DFT results

## VZrF6 in No. 225
LDA results
bulk modulus: 108 GPa

## CdLiAsO4 in No. 82
PET-OMat-S (machine-learned potential) results
bulk modulus: 49 GPa

## w-boron nitride in No. 186
LDA results
bulk modulus: 402 GPa
measured: bulk modulus 375 GPa (wurtzite)

## AlGaCu2O4 in No. 12
SevenNet-l3i5 (machine-learned potential) results
bulk modulus: 159 GPa

## ZrSrO2Te in No. 123
r2SCAN+D3(BJ) results
bulk modulus: 95 GPa

## InAlSb2 in P-4m2
PET-OMat-S+D3(BJ) (machine-learned potential) results
bulk modulus: 45 GPa

## Zn7S5Se2 in I-4m2
Stillinger-Weber (force field) results
bulk modulus: 82 GPa

## MgZn3Se4 in Cm
PBEsol results
bulk modulus: 59 GPa

## purple gold (AuAl2), cell parameters taken from AuGa2
LDA results
bulk modulus: 102 GPa

## α-germanium(II) selenide in No. 62
rev-vdW-DF2 results
bulk modulus: 29 GPa
measured: bulk modulus 37.9 GPa

## NaTl-type LiCd in Fd-3m
rVV10 results
bulk modulus: 36 GPa

## PbIn2HgMg2 in No. 6
MACE-MPA-0 (machine-learned potential) results
bulk modulus: 35 GPa

## In4PAs2Sb in No. 38
SevenNet-l3i5+D3(BJ) (machine-learned potential) results
bulk modulus: 49 GPa

## B2 ruthenium monoaluminide in No. 221
revPBE results
bulk modulus: 196 GPa
measured: bulk modulus 208 GPa

## PtCo7Fe2 in No. 156
PET-OMat-S (machine-learned potential) results
bulk modulus: 160 GPa

## titanium(III) nitride (TiN)
PBE results
bulk modulus: 276 GPa
measured: bulk modulus 277 GPa

## In2PAs in No. 31
PET-OMat-S+D3(BJ) (machine-learned potential) results
bulk modulus: 59 GPa

## Cs2GeCl3I3 in No. 160
SevenNet-l3i5+D3(BJ) (machine-learned potential) results
bulk modulus: 13 GPa

## CuRu4Ta2Ti3 in No. 99
MACE-MPA-0 (machine-learned potential) results
bulk modulus: 192 GPa

## PtFeSr in No. 74
PET-OMat-S (machine-learned potential) results
bulk modulus: 89 GPa

## La3Pt3Sb4 in I-43d
PET-MAD-S 1.6 (machine-learned potential) results
bulk modulus: 69 GPa

## magnesium monoxide (MgO)
PBE results
bulk modulus: 152 GPa
measured: bulk modulus 160 GPa (periclase, isothermal)

## magnesium germanium nitride (MgGeN2) in No. 160
BLYP results
bulk modulus: 108 GPa

## elemental silicon (Si)
modified Tersoff (force field) results
bulk modulus: 101 GPa
measured: bulk modulus 99 GPa (diamond)